Calculations on tetragonal NiZnGa (#131) with HSE06 yield a calculated energy band gap of 0.00 eV. Calculations on hexagonal Ca4N2ClI (#187) (-1% uniaxial strain along [11-20]) with evGW@r2SCAN yield a calculated energy band gap of 4.15 eV. With r²SCAN, we obtain for c-zirconium(IV) nitride (#220) a calculated energy band gap of 1.01 eV. Measurements on it find a band gap of 1.6 eV (cubic Th3P4 type, direct; spectroscopy combined with theory, soft X-ray spectroscopy). With HSE06, we obtain for Zr2Co2Sn (Cmmm) (remark: doubtful: it relaxed to a cell whose proportions differ from the given one's by over 8%) a calculated energy band gap of 0.00 eV. With SCAN+rVV10, we obtain for Ga2AsSb (I-42d) a calculated energy band gap of 0.35 eV. Measurements on GaAs0.5Sb0.5 (alloy, F-43m) find a band gap of 0.81 eV. Calculations on orthorhombic HfCo5 (#65) with HSEsol yield a calculated energy band gap of 0.00 eV. With SCAN0, we obtain for ZrCoAs (F-43m) (+2.4% biaxial strain in the (001) plane) a calculated energy band gap of 2.54 eV. With HSE06, we obtain for Cs2InGaSe4 (C2) a calculated energy band gap of 3.20 eV. With HISS, we obtain for cubic Mn3Ga (#225) a calculated energy band gap of 0.00 eV. When Mn3Ga (tetragonal DO22, I4/mmm) is measured, the band gap is 0 eV (a metal, no gap). With HSE06, we obtain for LiLaNI (R3m) a calculated energy band gap of 3.16 eV. With HSE06, we obtain for orthorhombic Pb2HfTiO6 (#44) (at 12 GPa) a calculated energy band gap of 2.76 eV. With AM05, we obtain for tetragonal In4NAs2Bi (#82) a calculated energy band gap of 0.00 eV. With r²SCAN, we obtain for NaMoTl2F6 (Fm-3m) (+2% biaxial strain in the (111) plane, other dimensions held) a calculated energy band gap of 1.65 eV. Calculations on SC16 gallium arsenide (#205) with r²SCAN yield a calculated energy band gap of 0.00 eV. As measured, GaAs (F-43m) has a band gap of 1.42 eV (300 K, bulk). With HSE06, we obtain for tetragonal PtRuNi2Si2 (#99) a calculated energy band gap of 0.00 eV. Calculations on GeBr4 (I-42m) with HSE06+D3 yield a calculated energy band gap of 4.43 eV. With HSE06, we obtain for cubic ZrRhSb (#216) (+1% biaxial strain in the (110) plane) a calculated energy band gap of 1.44 eV. With HSE06, we obtain for Sr4SbBiO (I4mm) a calculated energy band gap of 1.58 eV. With HSE06, we obtain for Ga2AlP3 (P3m1) (+1% biaxial strain in the (0001) plane) a calculated energy band gap of 2.23 eV. With HSE06, we obtain for monoclinic Au4Te2SeS (#8) (remark: doubtful: it relaxed to a cell whose proportions differ from the given one's by over 8%) a calculated energy band gap of 0.00 eV. Calculations on hexagonal RbY2CsS4 (#187) with DD-r2SCANH yield a calculated energy band gap of 4.04 eV. Calculations on tetragonal BaAg2PtAu (#107) with rMS-RPBEl yield a calculated energy band gap of 0.00 eV. Calculations on wurtzite cadmium sulfide (+2% uniaxial strain along [0001]) with HSE06 yield a calculated energy band gap of 2.14 eV. As measured, unstrained CdS (P63mc) has a band gap of 2.5 eV. With ωB97X, we obtain for double perovskite strontium aluminum tantalate (#225) a calculated energy band gap of 10.42 eV. With HSE06, we obtain for trigonal Ga2AlBSb4 (#156) a calculated energy band gap of 0.00 eV. Calculations on rhombohedral nickel carbide (-1% uniaxial strain along [11-20]) with HSEsol yield a calculated energy band gap of 0.00 eV. Calculations on Nb2PdSi2 (Immm) (+0.75% uniaxial strain along [100]) with PBEsol yield a calculated energy band gap of 0.00 eV. Calculations on orthorhombic BeZnTe2 (#31) (+2.4% uniaxial strain along [001], other dimensions held) with r2SCAN0 yield a calculated energy band gap of 3.63 eV. Calculations on monoclinic Sr2Si2AsP3 (#5) with HISS yield a calculated energy band gap of 2.22 eV. Calculations on Y2GeO5 (Cmc21) (on the lattice of Bi2GeO5) with LC-ωPBE yield a calculated energy band gap of 9.68 eV. With LDA, we obtain for AlBN2 (Cm) (+0.75% biaxial strain in the (001) plane) a calculated energy band gap of 2.88 eV. With WC, we obtain for rock-salt GaTe (Fm-3m) (-2% uniaxial strain along [111]) a calculated energy band gap of 0.00 eV. In experiments on unstrained GaTe (monoclinic layered, C2/m), the band gap is 1.66 eV (photoluminescence).